r2SCAN run on Ta3SiC in Cmcm finished: formation energy = -0.67 eV per atom
r²SCAN+U run on LiNi3O4 in Pm-3m finished: formation energy = -1.31 eV per atom
r²SCAN+U run on 3R-silver ferrite finished: formation energy = -1.17 eV per atom
B3LYP run on Mg31GaGe16 in I-43m finished: formation energy = -0.38 eV per atom
r2SCAN run on Ni5Ga6 in Immm finished: formation energy = -0.37 eV per atom
r2SCAN run on Pd2Ag2Zn in I4/mmm finished: formation energy = -0.31 eV per atom
r²SCAN+rVV10 run on Ni2MnGa in I4/mmm finished: formation energy = -0.40 eV per atom [measured: Ni2MnGa (Fm-3m): formation enthalpy -119.2 kJ/mol, or -0.3089 eV/atom (298 K, direct reaction calorimetry)]
r²SCAN+rVV10 run on Th5BSb4 in I4/m finished: formation energy = -0.87 eV per atom
optB86b-vdW run on aluminum monoselenide in P63/mmc finished: formation energy = -0.73 eV per atom
r²SCAN+rVV10 run on Fe6Ge5 in C2/m finished: formation energy = 0.02 eV per atom
r2SCAN run on Be15CoO16 in Cm finished: formation energy = -2.83 eV per atom
r²SCAN+rVV10 run on Y3Ni6Zn2 in Im-3m finished: formation energy = -0.42 eV per atom
r2SCAN run on Ba4Zr3TiO12 in P4/mmm finished: formation energy = -3.54 eV per atom
r2SCAN run on Rb8Li8Mg7VO16 in P1 finished: formation energy = -2.06 eV per atom
r²SCAN+rVV10 run on La5AsS4 in I4/mmm finished: formation energy = -2.34 eV per atom
r²SCAN+rVV10 run on SrV2O5 in Pmmn finished: formation energy = -2.95 eV per atom
r2SCAN run on zinc hexafluorogermanate in R-3 finished: formation energy = -2.65 eV per atom
r²SCAN+rVV10 run on Ho2TeSe2 in Immm finished: formation energy = -2.00 eV per atom
HSE06 run on Ti3W2O12 in Pbcn finished: formation energy = -2.62 eV per atom
r²SCAN+rVV10 run on zinc blende beryllium telluride finished: formation energy = -0.46 eV per atom
r²SCAN+U run on Sr16Sc7CrW8O48 in P-1 finished: formation energy = -3.13 eV per atom
r2SCAN run on wurtzite-derived orthorhombic zinc tin nitride in Pna21 finished: formation energy = -0.08 eV per atom
r2SCAN run on NaHf4N5 in I4/m finished: formation energy = -1.74 eV per atom
r2SCAN run on V6CoRh in Pm-3 finished: formation energy = -0.25 eV per atom